Calculated properties

We ran r2SCAN+rVV10 on monoclinic Tl₃GeF₇ [Cm] and found that its average volume per atom is 17.9 A^3/atom.
When trigonal K₄MnMo₄O₁₅ [P3̄] is calculated with r2SCAN+U, the average volume per atom is 15.9 A^3/atom.
We ran r²SCAN on tetragonal MgTi₂Ir₂ [P4/mbm] and found that its average volume per atom is 16.4 A^3/atom.
We ran r²SCAN on orthorhombic Ti₆RhGa [Amm2] and found that its average volume per atom is 16.3 A^3/atom.
When monoclinic Zr₄Nb₂C₃P₃ [C2/c] is calculated with r²SCAN, the average volume per atom is 15.0 A^3/atom.
We ran r²SCAN on monoclinic La₄Ag₂S [C2/m] and found that its average volume per atom is 30.2 A^3/atom.
When triclinic C₁₃H₁₂N₂O₂ [P1̄] is calculated with r2SCAN+rVV10, the average volume per atom is 9.1 A^3/atom. Experimentally, C13H12N2O2 (P-1) has a volume of 10.06 Å³/atom (298 K, diffraction).
We ran r²SCAN on tetragonal TiNbMnRu [P4mm] and found that its average volume per atom is 14.4 A^3/atom.
We ran r2SCAN+rVV10 on monoclinic V(SO₄)₂Cl [C2/m] and found that its average volume per atom is 13.6 A^3/atom.
We ran r²SCAN on Ti3TaRu2 [P4/mmm] and found that its average volume per atom is 15.4 A^3/atom.
When tetragonal HfPdAs [I4/mmm] is calculated with r²SCAN, the average volume per atom is 17.1 A^3/atom.
When TmN [Fm-3m] is calculated with r²SCAN, the average volume per atom is 13.7 A^3/atom. When it is measured, the volume is 13.90 Å³/atom (diffraction).
We ran r²SCAN on Sr5Ti2N6 [C2/c] and found that its average volume per atom is 18.5 A^3/atom.
When monoclinic Li₂Mn₃GaO₈ [C2/m] is calculated with r2SCAN+U, the average volume per atom is 10.0 A^3/atom.
When Rb2GdIrO6 [Fm-3m] is calculated with r²SCAN, the average volume per atom is 14.7 A^3/atom.
When tetragonal CrFe₂Pd₉ [P4/mmm] is calculated with r²SCAN, the average volume per atom is 14.5 A^3/atom.
We ran r2SCAN+rVV10 on monoclinic TlIn₅S₆ [P2₁/m] and found that its average volume per atom is 25.1 A^3/atom.
We ran r²SCAN on orthorhombic ScZr₃Fe [Pnma] and found that its average volume per atom is 21.4 A^3/atom.
When monoclinic Cs₂K₄Fe₂O₅ [C2/m] is calculated with r2SCAN+U, the average volume per atom is 21.2 A^3/atom. Measurements on it find a volume of 21.66 Å³/atom (diffraction).
We ran r2SCAN+rVV10 on triclinic C₅H₁₄AsF₃O₂P₂ [P1̄] and found that its average volume per atom is 9.4 A^3/atom. When it is measured, the volume is 9.89 Å³/atom (120 K, diffraction).
When monoclinic Ba₂CrH₇ [C2/c] is calculated with r²SCAN, the average volume per atom is 14.5 A^3/atom.
When orthorhombic Mg₃Ni₂Sn₃ [Cmcm] is calculated with r²SCAN, the average volume per atom is 19.6 A^3/atom.
When triclinic CsHgAsO₄ [P1̄] is calculated with r²SCAN, the average volume per atom is 19.7 A^3/atom.
When tetragonal La₅PS₄ [I4/mmm] is calculated with r2SCAN+rVV10, the average volume per atom is 25.7 A^3/atom.
When Hg3Po2Br2 [I213] is calculated with r2SCAN+rVV10, the average volume per atom is 32.3 A^3/atom.
When triclinic C₁₆H₁₈Cl₂N₂Pd [P1̄] is calculated with r2SCAN+rVV10, the average volume per atom is 10.0 A^3/atom.
We ran r²SCAN on tetragonal La₂RhIr₃Si₄ [P4̄m2] and found that its average volume per atom is 17.6 A^3/atom.
We ran r²SCAN on monoclinic Ba₂Ag₂CuMgF₁₄ [C2/c] and found that its average volume per atom is 13.5 A^3/atom.
When rhombohedral BaMnMo₂O₈ [R3̄] is calculated with r2SCAN+U, the average volume per atom is 14.8 A^3/atom.
When V10Ge7 [P-31m] is calculated with r²SCAN, the average volume per atom is 14.1 A^3/atom.
When monoclinic Ti₃ZnC [C2/m] is calculated with r²SCAN, the average volume per atom is 14.1 A^3/atom.
We ran r2SCAN+rVV10 on triclinic TlUH₂F₈ [P1̄] and found that its average volume per atom is 14.8 A^3/atom.